Computed values

MS-B86bl predicts that vanadium on a lattice site in hexagonal diamond elemental silicon (1 in 36) (remark: doubtful: the moment doesn't fit the electron count, so bands are partly filled on this k-mesh) has a M_tot per cell of 1.148 μB and a maximum local spin moment of 1.280 μB.
r2SCAN predicts that Pb incorporated on the Ge sublattice in Ti5Ge3 (P63/mcm, #193) (1 in 12) has a substitutional energy of 2.1 eV.
HSE06 predicts that Sr2Pt3AgAl4 (P-4m2) has a density of states within about 0.4 eV of the Fermi energy of 0.441 states/eV per atom.
r2SCAN gives BaIrZnIn (R3m, #160) a density of states within about 0.4 eV of the Fermi energy of 0.556 states/eV per atom.
r2SCAN+D4 predicts that BaCaZn (P4/nmm, #129) has a density of states within about 0.4 eV of the Fermi energy of 0.891 states/eV per atom.
r2SCAN predicts that the (100) MgSc2Pt2 surface (P4/mbm, #127) (7.5 Å film) has a vacuum work function of 3.4 eV.
r2SCAN predicts that Te incorporated on the Ta sublattice in ferroelectric lithium metatantalate (R3c, #161) (12.5% Te) has an a-axis length of 5.144 angstrom, a unit-cell parameter c of 13.83 angstrom, a mean distance between the dopant and its 6 nearest neighbours of 2.035 angstrom and a relative change in volume per atom of 0.500 %.
rVV10 predicts that 2H-WTe2 (P63/mmc) has a calculated largest gap near EF of 0.796 eV and a calculated ε(lowest unoccupied) − ε(highest occupied) of 0.796 eV. In experiments on WTe2 (Pmn21), the band gap is 0.07 eV (nanostructure, 1 layer, micro-focus laser ARPES at 30-40 K).
PET-OMat-S (machine-learned potential) predicts that Ti2NiPtAl10 (I4/mmm) has a vt (polycrystal) of 3.463 km/s and a Debye characteristic temperature from elastic data of 455.5 K.
HSE06 gives the (110) Zr2Ru3PdSi3 surface (Amm2, #38) (7.1 Å film) a vacuum work function of 4.0 eV.
r2SCAN+SOC gives MgPtPdAl (F-43m) a density of states within about 0.2 eV of the Fermi energy of 0.366 states/eV per atom and an average Fermi velocity of 8.754 10⁵ m/s.
EAM (force field) gives the (110) surface of WPd5Cu4 (P4/mmm) (3.9 Å film) a surface energy of 1.7 J/m^2.
vdW-DF-C09 predicts that the (101) Nb4CoAs surface (P4/mcc, #124) (7.8 Å film) has a density of states within about 0.2 eV of the Fermi energy of 0.946 states/eV per atom.
r2SCAN gives Cd substituting for Mg in MgYIn (P31m) (1 in 9) a density of states within about 0.4 eV of the Fermi energy of 0.267 states/eV per atom.
HSE06 gives the (110) ZnGa4Al5 surface (P2/m, #10) (8.1 Å film) a vacuum work function of 4.3 eV.
r2SCAN gives the (110) surface of MnFe2Ni (P4mm) (3.4 Å film) a density of states within about 0.2 eV of the Fermi energy of 0.839 states/eV per atom, a spin polarization near the Fermi level of -66.15 % and a maximum local spin moment of 3.905 μB.
r2SCAN gives CaTi2O4-type ferrosoferric oxide a density of states within about 0.4 eV of the Fermi energy of 0.290 states/eV per atom and a maximum local spin moment of 3.832 μB. In the lab, Fe3O4 (Fd-3m) shows an ordered moment of 3.82 μB (for Fe, A site, polarized neutron diffraction).
r2SCAN gives Co incorporated on the Ni sublattice (site 4 of 6) in Mn4FeNi15 (P4/mmm, #123) (3.33% Co) (remark: doubtful: differences from other cells or methods may come from unequal k-meshes, smearings or other settings) a M_tot per cell of 56.86 μB.
HSE06 gives Sn incorporated on the Sb sublattice in Zr4Bi2Sb (I-42d, #122) (1 in 4) (remark: doubtful: it includes the strain energy of another functional's geometry) a substitutional energy of 0.5 eV.
BEEF-vdW predicts that RuPtAgAl6 (P4mm, #99) has a density of states within about 0.4 eV of the Fermi energy of 0.436 states/eV per atom.
PBEsol gives a (110)-cut slab of Sr3Zn2Sn4 (about 9 Å thick (on the ordered crystal's own axes), with Pb for the outermost Sn) a calculated energy gap of 0.0 eV.
SOGGA predicts that Ta6W5Ru (Immm) has a density of states within about 0.4 eV of the Fermi energy of 0.559 states/eV per atom.
r2SCAN predicts that LaRhGa (P63/mmc, #194) has a density of states within about 0.2 eV of the Fermi energy of 0.668 states/eV per atom.
LDA gives a neutral Si antisite on the C site (site 2 of 2) in ordered Ge0.5Si5.5C (Cm, #8) (28-atom cell) a density of states within about 0.4 eV of the Fermi energy of 0.057 states/eV per atom.